Simulation summary

Interstitial H in LiRhSeS (R3m) was studied in the study of a defect (r2SCAN, against HSE06's band edges), where its ΔH<sub>f</sub> of the defect at E<sub>F</sub> = E<sub>VBM</sub> + E<sub>g</sub>/2 in its most favorable growth limit equals 1.30 eV.

Within RPA, on RPBE's structures, the Au<sub>2</sub>GaGe<sub>3</sub>As(0 0 1) surface (#42) is found to have an adsorption energy of OH in the random phase approximation of 1.12 eV.

Within r2SCAN, against HSE06's band edges, H in an interstitial position in B<sub>8</sub>SbAs<sub>5</sub>P<sub>2</sub> (#6) is found to have a donor transition level below the conduction band minimum of 1.64 eV, an acceptor ionization energy ΔE<sub>A</sub> from the valence band edge of 0.58 eV, a depth of the deepest CTL from the closest band edge of 0.58 eV and a H⁺ interstitial formation energy at the valence band edge of 2.58 eV.

Within GW (G₀W₀@r2SCAN), Ti<sub>2</sub>TaP<sub>6</sub>TeO<sub>24</sub> (#146) (start: r²SCAN) is found to have a calculated band-gap energy of 3.65 eV.

Within r²SCAN, Ba<sub>3</sub>V<sub>4</sub>O<sub>13</sub> (#15) is found to have a calculated band-gap energy of 3.38 eV.

Within r²SCAN, Na2Mo2S3 (P-1) is found to have a crystallographic density D<sub>x</sub> of 4.06 g/cc, an energy above the lowest-energy combination of other phases of 53 meV/atom and an atomization energy per atom of 4.19 eV per atom.

Within r2SCAN+rVV10, GeSe2 (I212121) is found to have a magnetic moment of 0.00 μB per atom.

the Ba<sub>4</sub>Pt<sub>2</sub>Bi(1 0 0) surface (#122) was studied in r2SCAN+rVV10, where its WF equals 1.98 eV.

Within r2SCAN+rVV10, Be<sub>3</sub>ReO<sub>2</sub>(OH)N<sub>2</sub> (#6) is found to have a bulk elastic modulus of 207 GPa.

the Ti<sub>3</sub>Ge(1 1 4) surface (#139) was studied in r²SCAN, where its surface energy equals 1.92 J/m².

Ruddlesden-Popper Ba<sub>2</sub>PbO<sub>4</sub> (#139) was studied in r2SCAN+rVV10, where its crystallographic density D<sub>x</sub> equals 7.37 g/cc, its energy above the lowest-energy combination of other phases equals -21 meV/atom and its atomization energy per atom equals 4.97 eV per atom. In experiments on Ba2PbO4 (I4/mmm), the density is 7.34 g/cm³ (tetragonal).

Within r2SCAN+U, WTeO<sub>6</sub> (#164) is found to have a bulk elastic modulus of 110 GPa.

Li2MgAl2S5 (P21) was studied in r²SCAN, where its r2SCAN electronic dielectric constant equals 3.94.

Ag<sub>2</sub>CdSiS<sub>4</sub> (#121) was studied in HSE06, where its calculated band-gap energy equals 2.10 eV. In the lab, Ag2CdSiS4 (Pmn21) shows a band gap of 2.56 eV (powder, diffuse reflectance).

Th<sub>3</sub>HfO<sub>8</sub> (#221) was studied in HSE06, where its calculated minimum direct band gap equals 5.11 eV.

Within r2SCANh, Sr<sub>15</sub>HgSn<sub>8</sub>O<sub>32</sub> (#6) is found to have an atomic volume of 14.7 Å^3/atom.